{"formula": "LuAsO4", "sg": "I41/a", "case": "on the lattice of LuVO4", "xc": "hybrid DFT (HSE06)", "calculated band gap [eV]": 5.73}
{"formula": "Ga6N2P3As", "sg": "P3m1", "case": "+3% shear strain between [1-100] and [0001]", "xc": "MN15", "calculated smallest direct gap [eV]": 1.317}
{"formula": "Li-Mg-Ir-Sn compound LiMgIr4Sn4", "sg": "Pmm2", "xc": "PET-MAD-S 1.6 (machine-learned potential)", "volume [Å³ per atom]": 18.5}
{"formula": "Ce-Ir-Al-Ga compound CeIrAl4Ga2", "sg": "P4/mmm", "case": "at 3 GPa", "xc": "DFT (r2SCAN)", "lattice constant a [Å]": 4.184, "lattice constant c [Å]": 8.125, "density [g/cm³]": 6.768, "mean distance to the nearest neighbour [Å]": 2.547, "shortest distance from Ce to its first shell of neighbours [Å]": 3.184, "longest distance from Ce to its first shell of neighbours [Å]": 3.415}
{"formula": "monoclinic copper germanium sulphide", "case": "-3% biaxial strain in the (100) plane, other dimensions held", "xc": "DFT (r2SCAN)", "calculated band gap [eV]": 0.72, "experimental value": "unstrained Cu2GeS3 (Cc): band gap 1.59 eV (exciton photoluminescence)"}
{"formula": "LiCoN (lithium cobalt nitride)", "sg": "Pmn21", "case": "+3% biaxial strain in the (010) plane", "xc": "MACE-MPA-0 (machine-learned potential)", "volume [Å³ per atom]": 10.1}
{"formula": "PbZn3S3Te", "sg": "R3m", "xc": "DFT (r2SCAN)", "electron effective mass [electron masses]": 0.62}
{"formula": "Pd-Au-Co-Sn compound Pd2AuCoSn4", "sg": "P-3m1", "xc": "DFT (PBEsol)", "formation energy [eV per atom]": -0.34}